Computed values

When a freestanding sheet of Bi2S3 (bismuth sulfide) (+2% biaxial strain in its plane) is calculated with r2SCAN (remark: without LO-TO splitting), the highest zone-center phonon is 295 cm⁻¹.
We ran PBE on Cd4Te3Se in P-43m (remark: without LO-TO splitting) and found that its highest zone-center phonon is 153 cm⁻¹.
When Al4PAs3 in P-4m2 is calculated with PBE+D3(BJ) (remark: without LO-TO splitting), the highest zone-center phonon is 436 cm⁻¹.
When GeS2 in Ibam (on the lattice of SiS2) is calculated with LDA (remark: doubtful: it relaxed to a cell whose proportions differ from the given one's by over 8%; without LO-TO splitting), the highest zone-center phonon is 458 cm⁻¹.
When MgO in P42/mnm is calculated with rigid-ion Morse (force field) (remark: without LO-TO splitting), the highest zone-center phonon is 679 cm⁻¹. In the lab, MgO (rocksalt, Fm-3m) shows a highest zone-centre phonon of 396 cm⁻¹ (single crystal, 300 K, infrared spectroscopic ellipsometry).
We ran r2SCAN on WO3 in Pm-3m (remark: without LO-TO splitting) and found that its highest zone-center phonon is 588 cm⁻¹.
We ran PBE on Li2VNbO6 in R-3 (remark: without LO-TO splitting) and found that its highest zone-center phonon is 839 cm⁻¹.
We ran r2SCAN on rutile SnO2 (remark: without LO-TO splitting) and found that its highest zone-center phonon is 765 cm⁻¹. Experimentally, it has a highest zone-centre phonon of 782 cm⁻¹ (rutile, single crystal, B2g, Raman active).
When Pb2ZrTiO6 (lead zirconium titanium oxide) in P4mm (-1% uniaxial strain along [001]) is calculated with PBE (remark: without LO-TO splitting), the highest zone-center phonon is 738 cm⁻¹.
We ran PBEsol on AlCu intermetallic in P4/mmm (-0.75% uniaxial strain along [110]) (remark: without LO-TO splitting) and found that its highest zone-center phonon is 264 cm⁻¹.
When Al4P3As in Amm2 (on the lattice of Al4P3Sb) is calculated with PET-OMAD-S (machine-learned potential) (remark: without LO-TO splitting), the highest zone-center phonon is 390 cm⁻¹.
We ran PET-MAD-S 1.6+D3(BJ) (machine-learned potential) on WSeS in P-6m2 (remark: without LO-TO splitting) and found that its highest zone-center phonon is 426 cm⁻¹. Measurements on WSeS (Janus 2H-type monolayer, P3m1) find a highest zone-centre phonon of 420 cm⁻¹ (monolayer, 298 K, Raman).
When Zn6S2Se3Te in P3m1 is calculated with Stillinger-Weber (force field) (remark: without LO-TO splitting), the highest zone-center phonon is 446 cm⁻¹.
We ran SevenNet-l3i5 (machine-learned potential) on Zr2CoCu intermetallic in Pm (remark: without LO-TO splitting) and found that its highest zone-center phonon is 202 cm⁻¹.
We ran r2SCAN on Sc3AlN4 in P-43m (+1.5% uniaxial strain along [110], other dimensions held) (remark: without LO-TO splitting) and found that its highest zone-center phonon is 629 cm⁻¹.
When NbNiSi in F-43m is calculated with PBEsol (remark: without LO-TO splitting), the highest zone-center phonon is 307 cm⁻¹.